DFT results

Fe$_{3}$Co$_{2}$ (#69) by EAM (force field) (remark: without LO-TO splitting) -> maximum zone-center phonon frequency (no LO-TO splitting) 307 cm^-1
SrCdSi$_{3}$ (#107), (100) facet, 9.3 Å thin film by DFT-PBE -> mean nearest-neighbour (NN) spacing 2.645 Å, separation of the film's two opposite outermost atomic planes 7.051 Å, minimum interatomic distance 2.394 Å
ordered In$_{0.5}$Al$_{0.375}$Ga$_{0.125}$S$_{0.5}$Se$_{0.5}$ (#6) by PBE+D3(BJ) -> cell volume per atom 25.2 A^3/atom
InS (#12), sheet, 3 layers thick by PBEsol+D3(BJ) -> conduction band minimum below the vacuum level 4.06 eV
M'-YTaO$_{4}$ (#13), neutral Y antisite on the Ta site (Y$_{\mathrm{Ta}}$), 24-atom supercell by DFT-PBE -> calculated width of the largest electronic gap close to E$_{F}$ 3.514 eV, calculated HOMO-LUMO gap 0.403 eV; vs measured: YTaO4 (P2/c): optical gap = 5.1 eV (at an unstated temperature, from absorption and luminescence, on a powder)
NbBiTe4(1 0 0) surface (Pmn21), d_slab = 5.7 Å by DFT-PBE (remark: doubtful: it includes the strain energy of another functional's geometry) -> surface energy σ 0.30 J m-2
ordered Sc$_{0.5}$Al$_{0.5}$N (#156), (11-20) facet, 8.3 Å thin film by DFT (LDA) (remark: doubtful: it includes the strain energy of another functional's geometry) -> surface energy σ 1.72 J m-2
Si (#12), (001) facet, H-passivated thin film, t = 20.4 Å by revPBE -> conduction band minimum below the vacuum level 3.97 eV
alpha-LiFeO2-type LiInO$_{2}$, (110) facet, 4.6 Å thin film by DFT (r2SCAN) -> calculated energy gap 1.45 eV; vs measured: LiInO2 (I41/amd): optical gap = 4.0 eV (from a Tauc plot, at an unstated temperature, by diffuse reflectance, on a powder)
SrCaSi (#62), (100) facet, 8.1 Å thin film by r2SCAN+D4+SOC (remark: doubtful: it includes the strain energy of another functional's geometry) -> surface energy σ 0.73 J m-2
ordered Hg$_{0.5}$Zn$_{0.5}$S (#156), (11-20) facet, 4.0 Å thin film by HSE06@PBE -> conduction band minimum below the vacuum level 3.71 eV
In$_{2}$GaP$_{3}$ (#119), (100) facet, 8.1 Å thin film by DFT-PBEsol -> ionisation energy 5.19 eV